Formula	Symmetry	System	Theory	Remark	Result	measured
InGaAlP3	Cm	(010) surface, 4.0 Å film	WC	-	electron affinity χ 3.53 eV	-
cubic molybdenum monocarbide	F-43m, cubic	-	PBEsol	-	atomic volume 12.5 A^3/atom	-
orthorhombic nickel germanide	-	-	r2SCAN+rVV10	-	DOS within ~0.2 eV of EF 0.304 states/eV per atom	-
NbAsP	C2/m	-	PET-OMat-S+D3(BJ) (machine-learned potential)	without LO-TO splitting	top zone-centre optical mode 367 cm-1	-
β-Sn	I41/amd	-	LDA	-	DOS within ~0.4 eV of EF 0.433 states/eV per atom	-
NiZnSn2	P-3m1	-	LDA	-	c13 57.59 GPa; c33 181.9 GPa; c44 50.39 GPa	-
hexagonal Mn3Sn	P63/mmc, hexagonal	-	PBE	-	formation energy from the elements 0.11 eV atom⁻¹	-
zinc-blende AlP	F-43m	(110) surface, 7.7 Å film	PBEsol	-	E_vac − E_VBM 5.79 eV	-
monoclinic HfNbAl6	C2/m, monoclinic	tin-for-aluminum substitution (next to 8 Al, 3 Hf and 1 Nb), 1 in every 18 substituted	PBEsol	-	DOS within ~0.4 eV of EF 0.242 states/eV per atom	-
ordered PdTe0.5S1.5	-	2D sheet	PET-OMAD-S (machine-learned potential)	-	formation energy from the elements -0.22 eV atom⁻¹	-
monoclinic ordered MoS1.5Se0.5	C2/m, monoclinic	2D sheet, 3 monolayers	rev-vdW-DF2	-	calculated energy band gap 0.95 eV	MoS1.5Se0.5 (alloy, P63/mmc): optical gap = 1.79 eV (1 layer, photoluminescence)
FeCoNi2	Pmm2	-	MEAM (force field)	-	compression modulus 197 GPa	-
trigonal TaSiC2	P3m1, trigonal	-	MS2	-	DOS within ~0.4 eV of EF 0.400 states/eV per atom	-
monoclinic Ti3Mo4	C2/m, monoclinic	-	optB88-vdW	-	DOS within ~0.2 eV of EF 1.099 states/eV per atom	-
Co2Ni2Cu	-	film, in (001) orientation,, film thickness ~12 Å, plane indexed on the ordered lattice, Pt replacing the outermost Co atoms	PBEsol	-	E_vac − EF 5.49 eV	-
orthorhombic Si2CGe(100) surface	Pmn21, orthorhombic	8.4 Å thick film	PBE	-	E_vac − E_VBM 4.86 eV	-
ordered inverse spinel magnesium orthotitanate	-	fluorine-for-oxygen substitution (next to 3 Mg and 1 Ti), 1 in every 16 substituted	LDA	-	lattice parameter a 5.926 angstrom; lattice parameter c 8.337 angstrom; mean dopant-site bond length (CN = 4) 2.112 angstrom; change in average atomic volume 0.608 %	-
trigonal TaW3S6Te2	P3m1, trigonal	antimony-for-tellurium substitution (next to 3 W), 12.5% Sb doping	rev-vdW-DF2	-	lattice parameter a 3.255 angstrom; lattice parameter c 25.80 angstrom; mean dopant-site bond length (CN = 3) 2.797 angstrom; change in average atomic volume -0.557 %	-
orthorhombic CoPtAl2	Pmc21, orthorhombic	-	PBEsol	-	DOS within ~0.2 eV of EF 0.584 states/eV per atom	-
cubic perovskite strontium titanium oxide	-	antimony-for-titanium substitution, 1 in every 7 substituted	r2SCAN	doubtful: the moment doesn't fit the electron count, so bands are partly filled on this k-mesh	calculated widest gap in the density of states around EF 2.603 eV; calculated highest occupied to lowest unoccupied eigenvalue gap 0.000 eV	undoped SrTiO3 (Pm-3m): band gap = 3.2 eV (bulk)
monoclinic ordered W0.5Mo0.5S1.5Se0.5	Cm, monoclinic	-	LDA	-	directional harmonic mean hole mass ⟨1/mh*⟩⁻¹ 0.771 m_0	-
trigonal Al5GaN6	P3m1, trigonal	carbon-for-nitrogen substitution (site 6 of 6), 1 in every 24 substituted	r2SCAN	-	largest atomic spin magnetic moment 0.391 μB	-
orthorhombic Rb2PdTe2(100) surface	Immm, orthorhombic	4.0 Å thick film	PET-OMat-S (machine-learned potential)	-	E_surf 0.39 J/m2	-
Sb4SeTe5	P-1	Ge substituting for Sb (next to 2 Se and 4 Te), 1 in 12	PBEsol	doubtful	substitutional energy 0.22 eV	-
trigonal ordered In0.25Ga0.75Se0.5S0.5	P3m1, trigonal	-	PET-OMat-S+D3(BJ) (machine-learned potential)	-	G_VRH 16.99 GPa; aggregate Young's modulus Y (VRH) 42.73 GPa; highest zone-center phonon frequency of the computed cell 326.6 cm-1; enthalpy of mixing ΔH_mix from the P-6m2 end members In2SeS and Ga2SeS 26.22 meV/atom; ν_VRH 0.257	-
MgSn2O3	P21/m	(010) surface, 4.0 Å film	HSE06@PBE	-	electron affinity χ 2.16 eV	-
rhombohedral ordered Ga0.5Sc0.5N(11-20) surface	R3m, rhombohedral	8.3 Å thick film	PBEsol	-	E_vac − E_VBM 4.28 eV	-
rutile molybdenum dioxide(001) surface	-	7.9 Å thick film	MACE-MPA-0 (machine-learned potential)	-	E_surf 1.79 J/m2	-
orthorhombic hafnium germanate(100) surface	Cmmm, orthorhombic	9.8 Å thick film	PBE	-	E_vac − E_VBM 7.70 eV	-
SrCaW2O8	I-4	-	HSE06	-	calculated widest gap in the density of states around EF 5.671 eV; calculated highest occupied to lowest unoccupied eigenvalue gap 5.671 eV	-
hcp metallic lithium(0001) surface	P63/mmc, hexagonal	12.7 Å thick film	LDA	-	DOS within ~0.2 eV of EF 0.531 states/eV per atom	-
vulcanite (CuTe)	Pmmn	sheet, 1 layer	PBE+D3(BJ)	-	energy of cleavage 0.57 J/m2	-